DFT results

According to DFT-LDA, Au1 Fe1 in R$\bar{3}$m, rhombohedral has a density of states within about 0.2 eV of the Fermi energy of 0.946 states/eV per atom, a spin polarisation in the vicinity of the Fermi level of -68.34 % and a max. atomic spin moment m$_{s}$ of 2.865 Bohr magnetons. When Au1 Fe1 (P4/mmm) is measured, the ordered moment is 2.5 μB (film, for Fe).
According to DFT (PBEsol), Al5 Ir1 Mo4 in P4/mmm, tetragonal has a density of states within about 0.2 eV of the Fermi energy of 0.614 states/eV per atom, an elastic constant C$_{11}$ of 364.6 GPa, an elastic constant C$_{12}$ of 93.37 GPa, an elastic constant C$_{13}$ of 140.0 GPa, an elastic constant C$_{33}$ of 270.9 GPa and an elastic constant C$_{44}$ of 90.93 GPa.
According to DFT (PBEsol), Cu1 Nb1 Ru2 in P4/mmm, tetragonal has a density of states within about 0.2 eV of the Fermi energy of 1.013 states/eV per atom and an average Fermi velocity of 3.239 10⁵ m/s.
At the DFT (PBEsol) level, YCo5 in P6/mmm shows a density of states within about 0.2 eV of the Fermi energy of 1.572 states/eV per atom, a spin polarisation in the vicinity of the Fermi level of -76.80 % and a max. atomic spin moment m$_{s}$ of 1.460 Bohr magnetons. Experimentally, it has an ordered moment of 1.72 μB (CaCu5 type, for Co, 3g site, neutron diffraction).
At the LDA (VWN) level, Cr1 Hf1 Pt6 in P4/mmm, tetragonal shows a density of states within about 0.2 eV of the Fermi energy of 1.002 states/eV per atom, a spin polarisation in the vicinity of the Fermi level of 58.59 % and a max. atomic spin moment m$_{s}$ of 2.817 Bohr magnetons.
According to HSEsol, Al5 Ti1 Zn2 in C2/m, monoclinic has a density of states within about 0.2 eV of the Fermi energy of 0.241 states/eV per atom.
According to vdW-DF, O2 S1 Sb1 Zr4 in P$\bar{6}$m2, hexagonal has a density of states within about 0.2 eV of the Fermi energy of 0.568 states/eV per atom.
At the v2-sregTM level, Mn1 Mo7 in P4/mmm, tetragonal ((100)-plane biaxial strain: -0.8%) shows a density of states within about 0.2 eV of the Fermi energy of 0.773 states/eV per atom, a spin polarisation in the vicinity of the Fermi level of 30.01 % and a max. atomic spin moment m$_{s}$ of 2.230 Bohr magnetons.